At the r2SCAN+SOC level, BaMg3La2 (space group P4/mmm) shows a D(E) averaged from about 0.2 eV below to about 0.2 eV above E_F of 0.924 states/eV per atom.

At the DFT (r2SCAN) level, trigonal Al8P4As3Sb (space group P3m1) (remark: without LO-TO splitting) shows a top zone-centre optical mode of 466 1/cm.

At the DFT (PBEsol) level, trigonal LiAgCu (space group P3m1) shows a lowest optical phonon frequency at Γ (imaginary shown as negative) of 71.20 1/cm, a phonon-limited basal-plane resistivity at 300 K of 4.859 micro-ohm cm, a c-axis resistivity due to electron-phonon scattering at 300 K of 13.35 micro-ohm cm, an EPC constant λ of 0.310 and an electron MFP at 300 K of 14.67 nm.

Experimentally, unstrained Mn3Ge (D0_22, I4/mmm) has a saturation moment per atom of 0.23 μB (298 K, composition Mn3.4Ge). At the LAK level, Cu3Au-type Mn3Ge (under uniaxial strain of +2.4% in the [001] direction) shows a magnetic moment of 2.95 Bohr magnetons per atom.

According to DFT (r2SCAN), MgS (space group P63/mmc) (on the lattice of MgSe) has a nearest-neighbor distance averaged over all atoms of 2.739 angstrom and an average S-site bond length (6 nearest neighbors) of 2.739 angstrom.

At the PET-OMat-S (machine-learned potential) level, tetragonal Hf2TaNbC4 (space group I4/mmm) shows a Voigt–Reuss–Hill shear modulus of 186.6 GPa, a VRH Young's modulus of 453.0 GPa, an elastic tensor component C11 of 565.1 GPa, an elastic tensor component C12 of 113.0 GPa, an elastic tensor component C13 of 111.3 GPa and an elastic tensor component C33 of 573.8 GPa.

At the DFT (PBEsol) level, LiMgBN2 (space group I-4m2) (remark: without LO-TO splitting) shows a top zone-centre optical mode of 1709 1/cm.

According to DFT-LDA, hcp Au (remark: without LO-TO splitting) has a top zone-centre optical mode of 152 1/cm.

According to PET-OMat-S (machine-learned potential), orthorhombic Fe6MnPdB4 (space group Amm2) has a K_0 of 196 GPa.

According to PET-OMAD-S (machine-learned potential), monoclinic V3C2N (space group C2/m) has a highest Γ-point phonon frequency of the simulation cell of 721.1 1/cm.

According to DFT-LDA, orthorhombic MgZn3S3Se (space group Amm2) (-2% biaxial strain parallel to (001)) has a strain energy per atom of 4.379 meV atom⁻¹ and a mean biaxial stress (tension positive) of -1.748 GPa.

Measurements on unstrained AlAs (F-43m) find a = 5.661 Å (diffraction). Measurements on unstrained AlAs (cubic, F-43m) find a density of 3.76 g/cm³ (300 K). According to DFT (r2SCAN), zincblende AlAs (+2% biaxial strain parallel to (111)) has an a-axis lattice constant of 5.737 angstrom, a mass density of 3.587 g/cm^3, a nearest-neighbor distance averaged over all atoms of 2.462 angstrom, a shortest As–neighbor distance in the first coordination shell of 2.462 angstrom, a longest center-to-vertex distance in the As coordination polyhedron of 2.492 angstrom and an ε_zz (z normal to the (111) plane) of -0.931 %.